DFT results

MACE-MPA-0 (machine-learned potential) run on HMnO2 [Pnma] (remark: doubtful: the cell's symmetry or starting geometry may have kept it from a lower structure) finished: volume per atom = 8.9 Å^3/atom; vs experiment: volume 8.72 Å³/atom (diffraction)
PBE+U run on barium manganese cobalt fluoride Ba2Mn2CoF10 [C2/m, #12] finished: ΔE_f = -3.33 eV/atom
revPBE run on Ni-Ag compound NiAg [Pm-3m, #221] (remark: doubtful) finished: density of states within about 0.2 eV of the Fermi energy = 1.185 states/eV per atom, spin polarisation in the vicinity of the Fermi level = -57.27 %
GGA-PBEsol run on NbP [I41md] finished: unit-cell parameter a = 3.318 Å, unit-cell edge length c = 11.29 Å, ρ = 6.619 g/cc, mean distance to the closest neighbouring atom = 2.518 Å, min. NN distance for Nb = 2.518 Å; vs experiment: a = 3.325, c = 11.38 Å (NbP type, room-temperature phase), density 6.5 g/cm³ (tetragonal, 298 K)
SCAN run on titanium platinum silicide TiPt6Si6 [P6/mmm, #191], P = 10 GPa finished: magnetic moment per atom = 0.06 μB/atom
rigid-ion Morse (force field) run on Zr3SiO8 [Cmmm, #65] finished: volume per atom = 11.6 Å^3/atom
GGA-PBEsol run on sodium iridium platinum oxide Na8IrPtO8 [P4/m, #83] finished: unit-cell parameter a = 7.117 Å, unit-cell edge length c = 4.683 Å, ρ = 4.894 g/cc, mean distance to the closest neighbouring atom = 2.090 Å, minimum first-shell distance around Pt = 1.962 Å, longest center-to-vertex distance in the Pt coordination polyhedron = 1.962 Å
GFN1-xTB (tight binding) run on TaMo3S6Se2 [Pm, #6], biaxial ε_∥ = +2%, (001) plane finished: volume per atom = 18.5 Å^3/atom
GGA-PBE run on CdTiNSb [P3m1, #156] finished: average electron effective mass = 0.46 m₀
r²SCAN run on Hf2ZrTiO8 [C222], +0.5% biaxial strain in the (001) plane (remark: doubtful) finished: average electron effective mass = 0.98 m₀
PET-OMat-S (machine-learned potential) run on Ti-Co-Al compound TiCoAl2 [P4/mmm, #123] finished: bulk modulus K = 129 GPa
LDA run on aluminum yttrium scandium oxide Al2YSc3O9 [P3m1, #156] (remark: doubtful: it includes the strain energy of another functional's geometry) finished: ΔE_f = -3.47 eV/atom
HSE run on BiSbCr2O6 [R3, #146] finished: magnetic moment per atom = 0.60 μB/atom
WC run on yttrium scandium indium nitride Y6ScInN8 [P2/m, #10] finished: average electron effective mass = 0.23 m₀
GGA-PBEsol run on CuAu-ordered silver indium diselenide, biaxial ε_∥ = +1.5%, (110) plane (remark: without LO-TO splitting) finished: top zone-centre optical mode = 205 cm⁻¹; vs experiment: unstrained AgInSe2 (I-42d): highest zone-centre phonon 219 cm⁻¹ (single crystal, polarised far-infrared reflectivity at room temperature)
GGA-PBE run on ordered Zr0.5Hf0.5O2 [P21, #4], with the lattice vectors of ZrTiO4 finished: computed band gap = 4.39 eV
PBE0 run on GaAl3P2As2 [R3m, #160] finished: computed minimum direct energy gap = 3.242 eV
r²SCAN run on Pt2Ge3 [Pnma], +2.4% uniaxial strain along [001] finished: computed band gap = 0.00 eV
GGA-PBE run on Mg3Cd3SeTe5 [P3m1, #156] finished: harmonic mean of the directional hole effective masses = 0.311 m₀
r²SCAN run on D022 niobium trialuminide [I4/mmm, #139], P = 3 GPa finished: density of states within about 0.2 eV of the Fermi energy = 0.112 states/eV per atom
LDA run on cadmium tin oxide CdSnO2 [P4mm, #99] finished: ΔE_f = -1.06 eV/atom
GGA-PBEsol run on Ge5SSe2Te2 [Cm, #8], biaxial ε_∥ = -3%, (001) plane finished: volume per atom = 22.5 Å^3/atom
r²SCAN run on CoNiGeSi [P21/m, #11], biaxial ε_∥ = +2%, (010) plane finished: density of states within about 0.2 eV of the Fermi energy = 0.347 states/eV per atom
GW (G0W0@PBE) run on 2H-tin(IV) sulfide [P-3m1, #164], applied [11-20]–[1-100] shear of +3% finished: computed band gap = 1.93 eV; vs experiment: SnS2 (P-3m1): band gap 2.28 eV (single crystal, p-type, halogen-free vapor transport, 5% excess sulfur)
PET-OMAD-S (machine-learned potential) run on Cd3HgZnSe5 [Cc] finished: Voigt–Reuss–Hill shear modulus = 17.06 GPa, modulus of elasticity (Hill average) = 46.27 GPa, Γ-point frequency of the computational cell's topmost phonon branch = 207.9 cm⁻¹, ΔE relative to the Cm ordered structure (33% unlike pairs) = -3.273 meV/atom, Hill-averaged Poisson ratio = 0.356, longitudinal acoustic velocity (polycrystalline average) = 3.524 km/s
r²SCAN run on Cd-Zn compound CdZn2 [P6/mmm, #191] (remark: doubtful) finished: average electron speed at the Fermi level = 13.19 10⁵ m/s
GGA-PBEsol run on SnGe [Pmma], at 6 GPa (remark: doubtful) finished: density of states within about 0.2 eV of the Fermi energy = 0.066 states/eV per atom
GGA-PBEsol run on scandium gallium aluminum nitride ScGaAlN3 [I4mm, #107] finished: harmonic mean of the directional hole effective masses = 0.311 m₀
r2SCAN+D3(BJ) run on cubic strontium titanium oxide finished: computed minimum direct energy gap = 2.643 eV; vs experiment: smallest direct gap 3.75 eV (cubic perovskite, Γ-Γ)
PET-MAD-S 1.6 (machine-learned potential) run on Pt-Hg compound PtHg2 [P4/mmm, #123], uniaxially strained by -3% along [110] (remark: without LO-TO splitting) finished: top zone-centre optical mode = 168 cm⁻¹
WC run on SnNbS2Se2 [P-6m2], at 1.5 GPa finished: density of states within about 0.2 eV of the Fermi energy = 0.479 states/eV per atom
r2SCAN+D3(BJ) run on BST 50/50 [P4mm, #99] finished: lowest optical phonon frequency at Γ (imaginary shown as negative) = -82.55 cm⁻¹